Simulation summary

We ran HSE06@PBE on ordered Sn1.5GeSi0.5N4 in Pm, No. 6 (+1.5% uniaxial strain along [100], other dimensions held) and found that its calculated electronic band gap is 1.9 eV.
We ran PET-OMAD-S (machine-learned potential) on HfGeSi2O8 in Pm (+3% biaxial strain in the (010) plane, other dimensions held) and found that its strain energy is 26.08 meV atom⁻¹ and its mean in-plane stress σ∥ (positive = tensile) is 13.58 GPa.
When K3V2F9 in P-62c, No. 190 is calculated with PBE+U, the magnetic moment is 0.3 Bohr magnetons per atom.
We ran DFT-PBE on Sr2HfRuO6 in P4/mmm, No. 123 (-0.8% biaxial strain in the (100) plane) (remark: doubtful) and found that its density of states N(E) averaged over approximately EF ± 0.2 eV is 0.250 states/eV per atom, its spin polarization near the Fermi level is -54.65 %, its highest spin magnetic moment among all atomic sites is 1.380 μB and its strain energy is 1.858 meV atom⁻¹.
We ran PET-MAD-S 1.6 (machine-learned potential) on NaCl-type HfC (+1% uniaxial strain along [001]) and found that its strain energy is 1.821 meV atom⁻¹ and its uniaxial stress (+ tensile, − compressive) is 4.523 GPa.
When ordered PbHf0.5Ti0.5O3 in P4mm, No. 99 (at 20 GPa) is calculated with PW91, the V/N is 12 Å^3/atom.
We ran DFT-PBE on a two-dimensional crystal of Bi2Sb4Se6Te3 (-1.2% biaxial strain in its plane) and found that its conduction band minimum below the vacuum level is 4.7 eV.
We ran DFT-PBE on V6Co7Ge16 in Fm-3m and found that its lattice parameter along the a axis is 11.84 Å.
When NbP in P-6m2 is calculated with MACE-MPA-0 (machine-learned potential), the softest optical mode frequency at q = 0 (negative if unstable) is 236.1 cm-1.
We ran DFT-PBEsol on W2Co in Fmmm, No. 69 (on the lattice of Fe2Co) and found that its mean nearest-neighbour (NN) spacing is 2.338 Å and its average distance from the W site to its 8 nearest neighbors is 2.448 Å.
We ran SevenNet-l3i5 (machine-learned potential) on ordered Sr0.5Ba0.5HfO3 in P4/mmm, No. 123 (on the lattice of SrPbHf2O6) and found that its bulk elastic modulus is 172 GPa.
Experiment gives NaBiS2 (alloy, Fm-3m) a band gap of 1.4 eV (nanostructure, optical absorption). We ran DFT (LDA) on NaBiS2 in R-3m (+1.6% biaxial strain in the (0001) plane) and found that its calculated electronic band gap is 1.2 eV.
When W2RhCoAl4 in R-3m, No. 166 (at 12 GPa) is calculated with DFT-PBE, the magnetic moment is 0.3 Bohr magnetons per atom.
We ran PBE+D3(BJ) on 1T-TaSe2 in P-3m1, No. 164 (-0.75% biaxial strain in the (0001) plane) and found that its softest optical mode frequency at q = 0 (negative if unstable) is 157.2 cm-1.
When KBiHf2O6 in Pmm2, No. 25 (+3% uniaxial strain along [100]) is calculated with DFT-PBEsol (remark: doubtful), the me* is 1.39 mₑ.
When PrV4Ir4Al4 in I4/mmm, No. 139 is calculated with DFT-PBE, the lattice parameter along the a axis is 8.690 Å and the length of lattice vector c is 5.526 Å.